compound & space group & theory & result & experimental value \\
\hline
Ir3LaB2 & C2/m & r2SCAN & volume per atom 15 Å³/atom & Ir3LaB2 (P6/mmm): volume 13.82 Å³/atom (diffraction) \\
IrDySi3 & I4mm & r2SCAN & bulk modulus K 141 GPa & - \\
WZ AlAs & - & r2SCAN & electronic part of the relative permittivity at the r²SCAN level 8.18 & AlAs (zinc-blende, F-43m): electronic permittivity 8.2 \\
Sn4Th5 & P6_3/mcm & PBE & formation enthalpy -0.6 eV per atom & - \\